Lattice constant c, by material and method

### CeScSi-type GdTiGe
| source | value | notes |
|---|---|---|
| DFT-PBEsol | 15.47 Å | calculated |
| experiment | 15.378 Å | powder X-ray diffraction |

### KRuO4 (I41/a)
| source | value | notes |
|---|---|---|
| DFT-PBE | 13.06 Å | calculated |
| DFT-PBEsol | 12.58 Å | calculated |
| DFT-r2SCAN | 12.65 Å | calculated |
| experiment | 12.991 Å | scheelite type, X-ray diffraction |

### CsZn4P3 (P4/mmm)
| source | value | notes |
|---|---|---|
| DFT-r2SCAN | 10.41 Å | calculated |
| experiment | 10.333 Å | 200 K, diffraction |

### CsMnCl3 (R3m)
| source | value | notes |
|---|---|---|
| DFT-PBEsol | 26.73 Å | calculated |
| experiment | 27.48 Å | CsMnCl3-I, rhombohedral, single crystal, X-ray diffraction |

### Sm3CoGaS7 (P63)
| source | value | notes |
|---|---|---|
| DFT-PBE | 6.223 Å | calculated |
| experiment | 6.082 Å | powder XRD |

### NaBO2 (R-3c)
| source | value | notes |
|---|---|---|
| DFT (LDA) | 6.144 Å | calculated |
| DFT-PBE | 6.594 Å | calculated |
| PBE0 | 6.484 Å | calculated |
| experiment | 6.422 Å | hexagonal |
| experiment | 6.439 Å | X-ray diffraction |
| experiment | 6.49 Å | - |
| experiment | 6.46 Å | - |

### SrCuBi (P63/mmc)
| source | value | notes |
|---|---|---|
| DFT-r2SCAN | 8.947 Å | calculated |
| experiment | 8.84 Å | single crystal, single-crystal X-ray photographs |

### 1T-VSe2 (P-3m1)
| source | value | notes |
|---|---|---|
| PBE0 | 6.998 Å | calculated |
| DFT-r2SCAN | 6.388 Å | calculated |
| DFT-PBE | 7.054 Å | calculated |
| experiment | 6.15 Å | C6 |
| experiment | 6.104 Å | 1T trigonal, powder X-ray diffraction |

### Ba2Ta15O32 (R-3)
| source | value | notes |
|---|---|---|
| DFT-r2SCAN | 35.61 Å | calculated |
| experiment | 35.414 Å | diffraction |

### NbAu2 (P6/mmm)
| source | value | notes |
|---|---|---|
| DFT-HSE06 | 2.723 Å | calculated |
| AM05 | 2.724 Å | calculated |
| DFT-PBEsol | 2.728 Å | calculated |
| experiment | 2.73 Å | diffraction |

### K2PbSe2O8 (R-3m)
| source | value | notes |
|---|---|---|
| DFT-r2SCAN | 21.15 Å | calculated |
| DFT-HSE06 | 21.28 Å | calculated |
| experiment | 21.134 Å | 298 K, powder X-ray diffraction |

### Pr2O2Se (P-3m1)
| source | value | notes |
|---|---|---|
| DFT-PBEsol | 6.928 Å | calculated |
| experiment | 7.04 Å | hexagonal |